{"formula": "rhombohedral Na2PbSnCl6", "sg": "R3", "xc": "PET-MAD-S 1.6 (machine-learned potential)", "remark": "without LO-TO splitting", "highest Γ-point phonon frequency [1/cm]": 234}
{"formula": "monoclinic YIn2GaN4", "sg": "Pm", "xc": "PET-OMAD-S (machine-learned potential)", "E_f [eV/atom]": -0.5}
{"formula": "tetragonal AgAl4", "sg": "I4/mmm", "xc": "DFT-PBEsol", "mass density [g cm⁻³]": 4.425, "average nearest-neighbour interatomic distance [Å]": 2.815, "unit-cell parameter a [Å]": 2.884, "unit cell dimension c [Å]": 19.48, "⟨dNN⟩ (Ag site, 12-fold coordination) [Å]": 2.835}
{"formula": "tetragonal CdIn2SiN4", "sg": "I-42m", "case": "external pressure of 15 GPa", "xc": "evGW@r²SCAN", "calculated minimum vertical band gap [eV]": 2.633}
{"formula": "tetragonal Sc2MgSi2", "sg": "P4/mbm", "xc": "DFT-PBEsol", "atomic volume [A^3/atom]": 18}
{"formula": "tetragonal Si5CGe4", "sg": "I-4m2", "case": "external pressure of 12 GPa", "xc": "DFT-r2SCAN", "ΔV/V0 [%]": -9.539}
{"formula": "alpha-HgS", "xc": "HSE06+D3(BJ)", "calculated energy gap [eV]": 2.3, "lab value": "band gap 2.0 eV (red form)"}
{"formula": "RbAlC2O6", "sg": "R-3", "xc": "DFT-PBEsol", "G_VRH [GPa]": 35.04, "E_VRH [GPa]": 89.06, "single-crystal elastic constant C11 [GPa]": 180.8, "single-crystal elastic constant C12 [GPa]": 32.56, "single-crystal elastic constant C13 [GPa]": 39.38}
{"formula": "orthorhombic RuRhPtAl3", "sg": "Amm2", "case": "ε_biax = -1.5% in the (001) plane", "xc": "vdW-DF-cx", "density of states N(E) averaged over approximately EF ± 0.2 eV [states/eV per atom]": 0.209}
{"formula": "trigonal MgS", "sg": "P3m1", "xc": "DFT-PBEsol", "remark": "without LO-TO splitting", "highest Γ-point phonon frequency [1/cm]": 405, "lab value": "MgS (Fm-3m): highest zone-centre phonon 240 cm⁻¹ (infrared spectroscopy)"}
{"formula": "rhombohedral Ge3Si11", "sg": "R3m", "xc": "DFT-HSE06", "calculated energy gap [eV]": 1.1}
{"formula": "hexagonal Ti3W3Ge2Si", "sg": "P-62m", "xc": "MACE-MPA-0 (machine-learned potential)", "atomic volume [A^3/atom]": 16}
{"formula": "Heusler MnPd2In", "case": "ε_biax = -1.5% in the (001) plane", "xc": "LAK", "density of states N(E) averaged over approximately EF ± 0.2 eV [states/eV per atom]": 0.403, "average vF [10⁵ m/s]": 8.604, "spin polarization near the Fermi level [%]": -17.87, "highest spin magnetic moment among all atomic sites [μB]": 4.187, "lab value": "unstrained MnPd2In (cubic, Fm-3m): ordered moment 4.3 μB (for Mn, 4.2 K)"}
{"formula": "cubic CsRbKP", "sg": "F-43m", "xc": "PET-MAD-S 1.6+D3(BJ) (machine-learned potential)", "atomic volume [A^3/atom]": 34}
{"formula": "NaAgCdSiTe4", "sg": "I-4", "xc": "DFT-r2SCAN", "frequency of the lowest Γ-point optical mode (negative values denote imaginary frequencies) [1/cm]": 20.99}
{"formula": "cubic AlN", "sg": "Fm-3m", "case": "ε_biax = -0.5% in the (111) plane", "xc": "r²SCANh", "calculated energy gap [eV]": 6.3, "lab value": "unstrained AlN (P63mc): band gap 6.1 eV (direct)"}